DFT-PBE predicts that TiSi2C3 (space group I-4m2) has a minimum optical phonon frequency ω_min at the Γ point (imaginary modes negative) of 213.3 1/cm. DFT-PBEsol gives Ga2CO (space group R-3m) a formation enthalpy of -0.2 eV atom⁻¹. DFT-r2SCAN predicts that Nb2CN (space group P4/mmm) has a density of states within about 0.2 eV of the Fermi energy of 0.431 states/eV per atom and a mean Fermi speed of 7.977 10⁵ m/s. DFT (LDA) predicts that Al6CuAg (space group P4/mmm) ((001) biaxial strain, ε = -0.8%) has a strain perpendicular to the (001) plane of 0.768 %. DFT-PBEsol predicts that a sheet of Mg2Br3F has an electron effective mass of 0.52 mₑ. DFT-r2SCAN predicts that W6BaO18 (space group P6mm) ((0001) biaxial strain, ε = +1.5%) has a density of states within about 0.4 eV of the Fermi energy of 0.169 states/eV per atom. DFT-r2SCAN gives orthorhombic MnLaO3 ((001) biaxial strain, ε = +1.6%) a density of states within about 0.4 eV of the Fermi energy of 0.115 states/eV per atom, a spin polarization near EF of 99.99 %, a highest spin magnetic moment among all atomic sites of 3.777 Bohr magnetons, a strain-induced change in total energy of 4.085 meV per atom and a direction-averaged in-plane stress σip (positive for tension) of 3.701 GPa. Experimentally, unstrained MnLaO3 (orthorhombic, Pnma) has an ordered moment of 3.7 μB (for Mn, 4.2 K). PET-MAD-S 1.6 (machine-learned potential) gives ordered AlAs0.5Sb0.5 (space group R3m) a C44 of 29.35 GPa, a Poisson's ratio (Voigt–Reuss–Hill average) of 0.266, an estimated Vickers hardness (empirical correlation) of 4.823 GPa, an isotropic aggregate VP of 5.021 km/s, a transverse elastic wave velocity in the polycrystal of 2.834 km/s and a ΘD (elastic) of 316.1 K. DFT-PBE gives Cu6TeSe5 (space group P3m1) ((0001) biaxial strain, ε = +2%) a strain perpendicular to the (0001) plane of -0.976 %. GW (G0W0@PBE) predicts that ordered Hf0.5Ti0.5O2 (space group I-4m2) has a calculated energy gap of 4.0 eV. When Hf0.5Ti0.5O2 (orthorhombic, Pbcn) is measured, the optical gap is 3.42 eV (film, annealed, indirect allowed transition, XPS Hf:Ti 0.38:0.62, optical absorption). PBE+D3(BJ) predicts that TaZr2TiSe8 (space group C2/m) (remark: doubtful: the average over energy may be far from the value at the Fermi level itself, and can even change the other way) has a density of states within about 0.4 eV of the Fermi energy of 0.354 states/eV per atom. DFT-PBE predicts that Sn2Ag2Li2Sb3As (space group Fmm2) ((100) biaxial strain, ε = -2.4%) (remark: doubtful) has a density of states within about 0.2 eV of the Fermi energy of 0.160 states/eV per atom. DFT-PBE predicts that ordered HgTe0.75Se0.25 (space group P-43m) (remark: without LO-TO splitting) has a highest Γ-point phonon frequency of 136 1/cm. DFT-PBEsol predicts that a 2D sheet of GaSe (biaxial strain ε∥ = +0.8%) (remark: without LO-TO splitting) has a highest Γ-point phonon frequency of 309 1/cm. DFT-r2SCAN predicts that AgSrSCl (space group P4/nmm) has a mass density of 4.733 g/cm3, an average nearest-neighbor distance of 2.798 angstrom, an a-axis lattice constant of 4.442 angstrom, a cell length c of 9.355 angstrom and a mean Cl-site bond distance (CN = 4) of 2.896 angstrom. DFT-PBE gives WHfLi2O6 (space group R3) (uniaxial strain ∥ [0001]: -1.5%) an average Poisson strain of 0.453 %. PBE0 gives CuAu-ordered GaAs0.5P0.5 a calculated energy gap of 2.4 eV. In experiments on GaAs0.5P0.5 (alloy, F-43m), the band gap is 2.05 eV. PET-OMat-S (machine-learned potential) predicts that rock-salt LiI (pressure: 2 GPa) has an average volume per atom of 25 A^3/atom. Measurements on LiI (Fm-3m) at ambient pressure find a volume of 27.00 Å³/atom (diffraction). DFT-r2SCAN gives ordered In0.5Ga0.5As (space group P3m1) a bulk modulus K of 61 GPa. PBE0@PBE gives α-rhombohedral B ([1-100], [0001] shear strain component = +2.4%) a calculated energy gap of 2.5 eV. Experiment gives unstrained B (phase not stated) a band gap of 1.55 eV (298 K). DFT-PBE predicts that α-CsPbI3 (space group Pm-3m) has a Poisson's ratio (Voigt–Reuss–Hill average) of 0.306, an isotropic aggregate VP of 2.279 km/s, a transverse elastic wave velocity in the polycrystal of 1.204 km/s and a ΘD (elastic) of 107.0 K. PBE+D3(BJ) gives WS2 (space group P63/mmc) ((0001) biaxial strain, ε = -2%) (remark: without LO-TO splitting) a highest Γ-point phonon frequency of 447 1/cm. When WS2 (P63/mmc) is measured, the highest zone-centre phonon is 438 cm⁻¹ (at 300 K, by infrared reflectance, on a pressed pellet). DFT-PBE predicts that Mn5Nb5Si6 (space group P31m) (pressure: 2 GPa) has a density of states within about 0.4 eV of the Fermi energy of 0.796 states/eV per atom, a spin polarization near EF of -6.37 % and a highest spin magnetic moment among all atomic sites of 2.594 Bohr magnetons. DFT-PBE gives InFe2Lu6 (space group Immm) a total magnetic moment per atom of 0.2 μB per atom. AM05 gives CdPbSeTe (space group R3m) (remark: doubtful: the gap is so narrow that the bands may be crossed or inverted) a calculated minimum vertical band gap of 0.808 eV. DFT-r2SCAN gives PbCdSe2 (space group R-3m) (+1.5% biaxial strain in the (0001) plane) an electron effective mass of 0.19 mₑ. DFT (LDA) predicts that Nb5HfN6 (space group P-6m2) has a density of states within about 0.4 eV of the Fermi energy of 0.243 states/eV per atom. PET-MAD-S 1.6 (machine-learned potential) gives ordered Mg0.375Zn0.625Te (space group Pmm2) (ordered Pmm2 structure with 25% unlike-atom pairs) a formation enthalpy of -0.8 eV atom⁻¹. HSE06@PBE gives Li5PS4Cl2 (space group Amm2) ((001) biaxial strain, ε = -0.5%) a calculated energy gap of 3.9 eV. WC predicts that TiBiO3 (space group R-3c) has a density of states within about 0.2 eV of the Fermi energy of 0.437 states/eV per atom. GLLB-SC predicts that LiNbO3-type ZnGeO3 (space group R3c) ((10-10) biaxial strain, ε = +1%) has an electron effective mass of 0.24 mₑ. MACE-MPA-0 (machine-learned potential) predicts that Hf2PbSrO6 (space group Pmm2) has a formation enthalpy of -3.1 eV atom⁻¹.